Simulation summary

[RPA@r2SCAN] rutile GeO2 (P42/mnm): formation enthalpy = -1.88 eV/atom [expt.: formation enthalpy = -580.2 kJ/mol (crII, 298.15 K)]
[BLYP] rhombohedral CuScO2: volume = 13.5 Å^3/atom [expt.: volume = 12.75 Å³/atom (diffraction)]
[rVV10] TiMoS2TeSe (P3m1), m/n superlattice, m = 2, n = 2: electronic density of states near the Fermi level (within about 0.4 eV) = 0.433 states/eV per atom
[HSE] rutile TiO2 (P42/mnm) (remark: doubtful: two programs disagree under PBEsol): reflectivity at 589 nm = 17.41 %, 589 nm refractive index = 2.432, extinction coefficient at 193 nm = 1.721 [expt.: refractive index = 2.616 (rutile, at 589 nm, lower of two principal indices)]
[r²SCAN] Hf4Ir3Rh3 (Cmmm), m/n superlattice, m = 1, n = 1: volume = 16.7 Å^3/atom
[TM] AgCu6In (P-6m2) (remark: doubtful: it includes the strain energy of another functional's geometry): formation enthalpy = 0.03 eV/atom
[SCAN] SrAu2Sn2 (P4/nmm): electronic density of states near the Fermi level (within about 0.4 eV) = 0.395 states/eV per atom
[GGA-PBEsol] Cr4AlGa (P4/nmm), m/n superlattice, m = 2, n = 2: calculated E_gap = 0.00 eV
[GGA-PBEsol] Hf2Fe7 (C2/m): formation enthalpy = -0.22 eV/atom
[r²SCAN] Hf2O (P-3m1): formation enthalpy = -1.92 eV/atom
[PET-MAD-S 1.6 (machine-learned potential)] Zr2Cu2SnSiP2 (P-4m2): G_Hill = 74.66 GPa, polycrystalline Young's modulus (Hill) = 186.9 GPa, second-order elastic constant C11 = 232.7 GPa, second-order elastic constant C12 = 89.59 GPa, second-order elastic constant C13 = 76.99 GPa, second-order elastic constant C33 = 186.3 GPa
[PET-OMAD-S (machine-learned potential)] MoAsP (Pca2_1), m/n superlattice, m = 2, n = 2: compression modulus = 164 GPa
[PBEsol+DMFT] ZrNbCN (Pmma): maximum PM-phase persistent d-shell moment = 0.078 μB, instantaneous d-shell moment (maximum over sites) = 1.645 μB, mass enhancement m*/m = 1.040
[r²SCAN] CsZnAs (P6_3/mmc): compression modulus = 34 GPa
[optPBE-vdW] AgGaS2 (P-4m2): formation enthalpy = -0.58 eV/atom [expt.: AgGaS2 (I-42d): formation enthalpy = -302.8 kJ/mol (298 K, EMF)]
[SG4] Zr2Nb2AlGa (P4/nmm), m/n superlattice, m = 2, n = 2: reflectivity at 589 nm = 48.79 %, 589 nm refractive index = 3.260, extinction coefficient at 589 nm = 2.705, 193 nm refractive index = 1.581, extinction coefficient at 193 nm = 2.070
[RPA@r2SCAN] CeZrS4 (P4/mmm), 1 + 1 superlattice: formation enthalpy = -1.77 eV/atom
[optB86b-vdW] TiWMn (I4mm): volume = 14.0 Å^3/atom
[HSE] YScN2 (P4/mmm), m/n superlattice, m = 3, n = 3: calculated E_gap = 1.01 eV
[HSE] NiAs-type TiS: electronic density of states near the Fermi level (within about 0.4 eV) = 0.357 states/eV per atom
[PBEsol+DMFT] zinc-blende CoN: maximum PM-phase persistent d-shell moment = 0.291 μB, instantaneous d-shell moment (maximum over sites) = 1.642 μB, mass enhancement m*/m = 1.463
[r²SCAN] L12 TiIr3 (Pm-3m): volume = 14.3 Å^3/atom [expt.: volume = 14.36 Å³/atom (diffraction)]
[GGA-PBEsol] BaSr3In4As2P2 (I4mm), m/n superlattice, m = 1, n = 1: volume = 29.6 Å^3/atom
[LDA (VWN)] Pb3SnSe2Te2 (Cm): calculated E_gap = 0.48 eV
[MACE-MPA-0 (machine-learned potential)] Ba2CuO3 (Immm): formation enthalpy = -2.07 eV/atom
[r²SCAN] Gd2SbO2 (I4/mmm): electronic density of states near the Fermi level (within about 0.4 eV) = 0.140 states/eV per atom, spin polarization P close to the Fermi level = -2.27 %, largest atomic spin magnetic moment = 6.912 μB
[vdW-DF3-opt2] HfRuGe (Pnma): calculated E_gap = 0.00 eV
[DFT-LDA] InGaSSe2, isolated sheet, double layer, interlayer rotation 180°, Se at the In top site (remark: doubtful: the k-mesh, or the interpolation on it, may be too coarse): work function φ = 4.50 eV
[r²SCAN] AgCuAuInBi2 (Pmm2), m/n superlattice, m = 1, n = 1: avg. distance from Cu to its 8 NNs = 2.800 angstrom
[r²SCAN] HfInN2 (P4/nmm), m/n superlattice, m = 2, n = 2: electronic density of states near the Fermi level (within about 0.4 eV) = 0.164 states/eV per atom
[MACE-MPA-0 (machine-learned potential)] CrFePt2 (Pmm2) (remark: not the ground state): G_Hill = 74.14 GPa, polycrystalline Young's modulus (Hill) = 195.7 GPa, maximum phonon frequency at Γ (simulation cell) = 214.3 cm-1, ν_VRH = 0.320, polycrystalline longitudinal elastic wave velocity v_l = 4.373 km/s, polycrystalline transverse sound velocity = 2.252 km/s
[DFT-LDA] NaCl-type KBr: formation enthalpy = -2.08 eV/atom [expt.: formation enthalpy = -94.12 kcal/mol (NaCl type, 298 K)]